DFT results

Calculations on GaAlCaSe4 (Ama2) with MACE-MPA-0 (machine-learned potential) yield a G_VRH of 15.17 GPa, an E_VRH of 39.73 GPa, a ν_H of 0.310, a longitudinal sound speed in the polycrystalline material of 3.667 km s⁻¹, a shear sound speed (polycrystalline) of 1.925 km s⁻¹ and an elastic Debye temperature θ_D of 215.7 K. With r2SCAN, we obtain for ZnNb4C2S (P-6m2) a formation enthalpy of -0.7 eV atom⁻¹. In the lab, ScSe (Fm-3m) shows a volume of 20.09 Å³/atom (diffraction). Calculations on scandium monoselenide (ScSe) (P-6m2) with rSCAN yield a V/N of 21 Å3/atom. Calculations on ZrWGe (P-62m) (on the lattice of TiWGe) with HSE06 yield a D(E) averaged from about 0.2 eV below to about 0.2 eV above E_F of 0.664 states/eV per atom.